Computed values

According to RPBE, Reuss's bound, as under hydrostatic pressure, fluorapatite (Ca5(PO4)3F) has a K0 of 65 GPa. Experiment gives it a bulk modulus of 94 GPa (apatite, powder, natural mineral, isotropic compact, extrapolated from high pressure to full density, ultrasonic wave propagation).

At the PBE level, FeV2O4 (Fd-3m) shows a K0 of 183 GPa.

At the optB88-vdW level, Ti2SnC MAX phase shows a K0 of 138 GPa. When it is measured, the bulk modulus is 152 GPa (211 MAX phase, hexagonal, powder, 300 K, high-pressure synchrotron XRD in DAC).

At the r2SCAN+D3, Reuss's bound, as under hydrostatic pressure level, RbTi2(PO4)3 (R-3c) shows a K0 of 124 GPa. When it is measured, the bulk modulus is 104 GPa (R-3c, single crystal, high-pressure single-crystal XRD).